Calculated properties

Compound  Symmetry  Case  Method  Remark  Result  measured
Ga2Ti6BC  No. 225  -  r2SCAN  -  volume 14.7 Å3/atom  -
VGaFe2  No. 225  biaxial ε∥ = -2.25%, (001) plane  r2SCAN  -  softest optical mode frequency at q = 0 (negative if unstable) 224.8 cm⁻¹  -
Hg3S2Se  No. 15  -  r2SCAN  -  electron effective mass m* 0.34 m0  -
V4MoSc  No. 216  -  optB88-vdW  -  softest optical mode frequency at q = 0 (negative if unstable) 126.5 cm⁻¹  -
CdHgSTe  Cm  -  r2SCAN  doubtful: the gap is so narrow that the bands may be inverted  electron effective mass m* 0.04 m0  -
ZnPdY2O6  No. 148  -  BEEF-vdW  -  theoretical Eg 1.54 eV  -
B2Al2P3As  No. 156  -  LDA  -  volume 16.1 Å3/atom  -
Zr3PdPt2Zn3In3  Imm2  -  PET-OMAD-S (machine-learned potential)  -  Voigt–Reuss–Hill shear modulus 27.23 GPa; E_VRH 76.30 GPa; Γ-point frequency of the computational cell's topmost phonon branch 205.1 cm⁻¹; formation energy referenced to the F-43m phases of ZrPtZnIn and ZrPdZnIn -2.356 meV/atom; Poisson's ratio (Hill) 0.401; longitudinal wave speed cL in a polycrystal 3.984 km s⁻¹  -
BiLi2Rb  No. 59  -  PBEsol  -  volume 30.3 Å3/atom  -
In7PAs6  No. 160  +2% [11-20] uniaxial strain  r2SCAN+D3(BJ)-ATM  doubtful: the gap is so narrow that the bands may be crossed or inverted  theoretical direct band gap 0.099 eV  -
Cu5SbTe2  No. 139  -  rVV10  without LO-TO splitting  highest-frequency Γ mode without LO–TO splitting 179 cm⁻¹  -
AlAgO2  No. 122  -  HISS  without LO-TO splitting  highest-frequency Γ mode without LO–TO splitting 834 cm⁻¹  AlAgO2 (3-layer polytype, R-3m): highest zone-centre phonon = 711 cm⁻¹ (powder, Raman)
ScAgCsFrCl6  No. 216  -  r2SCAN  -  directionally averaged hole effective mass (harmonic mean) 0.966 m0  -
BeKBr3  No. 36  -  PBEsol  -  Γ-point frequency of the computational cell's topmost phonon branch 540.3 cm⁻¹  -
AuLaOS  No. 67  -  MACE-MPA-0+D3(BJ) (machine-learned potential)  -  bulk elastic modulus 85 GPa  -
Mn7S3Te4  No. 44  -  PBEsol  not the ground state  longitudinal wave speed cL in a polycrystal 3.209 km s⁻¹; transverse elastic wave velocity in the polycrystal 1.589 km s⁻¹; Debye temperature (elastic) 180.6 K  -